DFT-PBE predicts that Hf2CN (C2/m, No. 12) (-2% uniaxial strain along [100]) has a near-Fermi-level density of states (DOS, window half-width ≈ 0.4 eV) of 0.199 states/eV per atom.

optB88-vdW predicts that ZrTiS2Se2 (P3m1) (-4.5% biaxial strain in the (0001) plane, other dimensions held) has a strain-induced change in total energy of 44.80 meV per atom and an avg. in-plane stress (+ = tension) of -7.649 GPa.

MACE-MPA-0 (machine-learned potential) predicts that Pb2ZrHfO6 (Fm-3m) has a mean atomic volume of 15 Å³ per atom.

DFT-r2SCAN predicts that CoTi (P-6m2, No. 187) has a near-Fermi-level density of states (DOS, window half-width ≈ 0.2 eV) of 1.289 states/eV per atom and an average v_F of 2.328 10⁵ m/s.

DFT-PBE predicts that delta-tungsten mononitride (P-6m2, No. 187) has a mean atomic volume of 10 Å³ per atom. In experiments on it, the volume is 10.23 Å³/atom (diffraction).

DFT (LDA) predicts that GeBiSb3Te7 (P3m1, No. 156) has a mean atomic volume of 31 Å³ per atom.

DFT-PBEsol gives LaScSi2O7 (C2) (+2.4% biaxial strain in the (010) plane) a harmonic mean of the directional hole effective masses of 2.277 m_e.

DFT-PBEsol predicts that NbScSr2O6 (Amm2, No. 38) (-3% biaxial strain in the (010) plane) has an avg. in-plane stress (+ = tension) of -9.354 GPa.